DFT-HSE06 run on NbRhPtZn [I-4m2] finished: calculated Eg = 0.00 eV
DFT-HSE06 run on ordered Ba0.5Sr0.5AgP [P-3m1] finished: calculated Eg = 0.77 eV
DFT-r2SCAN run on Mg3Pd2Ag3 [P-62m] finished: calculated Eg = 0.00 eV
GW (G0W0@PBE) run on ZrTiO4 [C2], -1.5% biaxial strain in the (001) plane finished: calculated Eg = 4.17 eV; vs observed: unstrained ZrTiO4 (alloy, Pbcn): band gap 3.65 eV (diffuse reflectance at room temperature)
N12 run on ordered Tl2Sb0.5As0.5Bi [I-4] finished: calculated Eg = 0.00 eV
DFT-HSE06 run on Mg2AsN3 [Cmc21] finished: calculated Eg = 4.11 eV
GFN1-xTB (tight binding) run on ordered Ge0.75Si0.25 [P-4m2], P = 8 GPa (remark: doubtful: the gap is so narrow that the bands may be crossed or inverted) finished: calculated Eg = 0.07 eV
DFT-r2SCAN run on Ti4NbMo3N4 [I4mm] finished: calculated Eg = 0.00 eV
HISS run on Sc4Au4Cu3Ag [I4mm] finished: calculated Eg = 0.00 eV
B3LYP run on Li2PtO3 [C2/m], +2.25% [100] uniaxial strain finished: calculated Eg = 4.03 eV; vs observed: unstrained Li2PtO3 (C2/m): band gap 2.3 eV (UV-visible reflectance)
vdW-DF3-opt1 run on Mg2PdO4 [Cmmm] finished: calculated Eg = 1.54 eV
DFT-PBEsol run on LiNaAl2S4 [I-4] finished: calculated Eg = 3.69 eV